First-principles data

r²SCAN gives ZnMn8Ti2Hf in P3m1 a length of lattice vector a of 4.720 Å and a cell parameter along the c axis of 7.787 Å. r²SCAN predicts that V3W2Mo3 in Immm has a length of lattice vector a of 3.093 Å, a b-axis length of 4.385 Å, a cell parameter along the c axis of 17.39 Å, a mass density of 11.38 g/cm³, a mean nearest-neighbor separation of 2.648 Å and a minimum atomic pair distance r_min of 2.630 Å. As measured, Cd2Gd (P6/mmm) has a = 4.941, c = 3.466 Å (powder X-ray diffraction). GGA-PBEsol gives Cd2Gd in P6/mmm a length of lattice vector a of 4.919 Å, a cell parameter along the c axis of 3.373 Å, a mass density of 8.975 g/cm³, a mean nearest-neighbor separation of 2.994 Å and a minimum atomic pair distance r_min of 2.840 Å. HSE predicts that a Bi dopant on a Mg site (site 2 of 2) in ZnMg2S3 in Cc (site fraction 1/12) has a length of lattice vector a of 6.874 Å, a b-axis length of 11.97 Å, a cell parameter along the c axis of 6.897 Å, a ⟨d_NN⟩ (dopant site, 4-fold coordination) of 2.808 Å and a per-atom volume change ΔV/V_0 of 2.378 %. r²SCAN gives Bi2AuPd3Sb6 in R-3 a length of lattice vector a of 9.482 Å, a cell parameter along the c axis of 11.25 Å, a mass density of 9.466 g/cm³, a mean nearest-neighbor separation of 2.724 Å and a minimum atomic pair distance r_min of 2.705 Å. r²SCAN predicts that an Ir dopant on an Al site in NiAs-type aluminium phosphide (2.78% Ir-doped) has a length of lattice vector a of 3.601 Å, a cell parameter along the c axis of 5.682 Å, a ⟨d_NN⟩ (dopant site, 6-fold coordination) of 2.465 Å and a per-atom volume change ΔV/V_0 of -0.251 %. r²SCAN predicts that Sn substituting for W in WPt2 in Immm (1 in 9) has a length of lattice vector a of 2.791 Å, a b-axis length of 3.954 Å, a cell parameter along the c axis of 8.349 Å, a ⟨d_NN⟩ (dopant site, 12-fold coordination) of 2.831 Å and a per-atom volume change ΔV/V_0 of 1.242 %. r²SCAN gives P substituting for Se (site 1 of 4) in LaSe2 in Pma2 (1 in 16) a length of lattice vector a of 8.410 Å, a b-axis length of 4.240 Å, a cell parameter along the c axis of 8.771 Å, a ⟨d_NN⟩ (dopant site, 5-fold coordination) of 2.983 Å and a per-atom volume change ΔV/V_0 of -0.873 %. r²SCAN gives Ag substituting for Ti in BaTiO3 in Amm2 (1 in 8) a length of lattice vector a of 3.980 Å, a b-axis length of 5.730 Å, a cell parameter along the c axis of 5.750 Å, a ⟨d_NN⟩ (dopant site, 6-fold coordination) of 2.106 Å and a per-atom volume change ΔV/V_0 of 0.700 %. r²SCAN gives SnGaBa2As in P-1 a length of lattice vector a of 4.637 Å, a b-axis length of 7.997 Å and a cell parameter along the c axis of 10.22 Å. r2SCAN+D3(BJ) predicts that a S dopant on a Se site (6-fold site) in Bi3Se4 in R-3m (site fraction 1/16) has a length of lattice vector a of 4.309 Å, a cell parameter along the c axis of 37.81 Å, a ⟨d_NN⟩ (dopant site, 6-fold coordination) of 3.019 Å and a per-atom volume change ΔV/V_0 of -0.716 %. HSE gives Sb substituting for Sc in scheelite-type ScVO4 in I41/a (1 in 4) a length of lattice vector a of 4.893 Å, a cell parameter along the c axis of 10.88 Å, a ⟨d_NN⟩ (dopant site, 8-fold coordination) of 2.369 Å and a per-atom volume change ΔV/V_0 of 4.577 %. r2SCAN+D3(BJ) gives Mo2S2SeTe in P3m1 a length of lattice vector a of 3.289 Å and a cell parameter along the c axis of 12.88 Å. r²SCAN gives a Pd dopant on a Ni site in Cu2NiPt in I4/mmm (site fraction 1/8) a length of lattice vector a of 3.694 Å, a cell parameter along the c axis of 7.281 Å, a ⟨d_NN⟩ (dopant site, 12-fold coordination) of 2.638 Å and a per-atom volume change ΔV/V_0 of 1.471 %. r²SCAN predicts that Ge substituting for P in In5NP4 in I-4 (1 in 16) has a length of lattice vector a of 9.034 Å, a cell parameter along the c axis of 5.750 Å, a ⟨d_NN⟩ (dopant site, 4-fold coordination) of 2.600 Å and a per-atom volume change ΔV/V_0 of 0.652 %. r²SCAN predicts that a S dopant on an O site (site 1 of 2) in CuIr2O6 in P4_2/mnm (site fraction 1/24) has a length of lattice vector a of 4.494 Å, a cell parameter along the c axis of 9.431 Å, a ⟨d_NN⟩ (dopant site, 3-fold coordination) of 2.152 Å and a per-atom volume change ΔV/V_0 of 2.322 %. Experimentally, AgTaO3 (perovskite type) has a density of 9.244 g/cm³ (X-ray cell volume). HSE gives tetragonal silver tantalate a length of lattice vector a of 5.548 Å, a cell parameter along the c axis of 3.961 Å, a mass density of 9.175 g/cm³, a mean nearest-neighbor separation of 2.102 Å and a minimum atomic pair distance r_min of 1.981 Å. HSE predicts that H3GaNF3 in C2 has a length of lattice vector a of 5.465 Å, a b-axis length of 9.931 Å and a cell parameter along the c axis of 5.470 Å. r²SCAN predicts that Zn substituting for Ge in Sr2NiGe in R3m (1 in 7) has a length of lattice vector a of 4.225 Å, a cell parameter along the c axis of 24.53 Å, a ⟨d_NN⟩ (dopant site, 3-fold coordination) of 2.498 Å and a per-atom volume change ΔV/V_0 of -0.372 %. r²SCAN gives S substituting for Se (site 1 of 2) in Pd5Se4 in P21/c (1 in 16) a length of lattice vector a of 6.660 Å, a b-axis length of 4.625 Å, a cell parameter along the c axis of 11.18 Å, a ⟨d_NN⟩ (dopant site, 4-fold coordination) of 2.401 Å and a per-atom volume change ΔV/V_0 of -0.706 %. r²SCAN gives a W dopant on a Zr site in Bi2FeZr3Sc3 in P-62m (11.1% W-doped) a length of lattice vector a of 7.809 Å, a cell parameter along the c axis of 3.845 Å and a per-atom volume change ΔV/V_0 of -0.684 %. GGA-PBEsol gives SnAlFe6 in P4/mmm a length of lattice vector a of 4.046 Å and a cell parameter along the c axis of 5.918 Å. GGA-PBEsol gives a Cl dopant on an I site in K3OI in Pm-3m (site fraction 1/7) a length of lattice vector a of 5.221 Å, a ⟨d_NN⟩ (dopant site, 12-fold coordination) of 3.634 Å and a per-atom volume change ΔV/V_0 of -1.233 %. r²SCAN predicts that Mo3V4 in R-3m has a length of lattice vector a of 4.288 Å and a cell parameter along the c axis of 18.68 Å.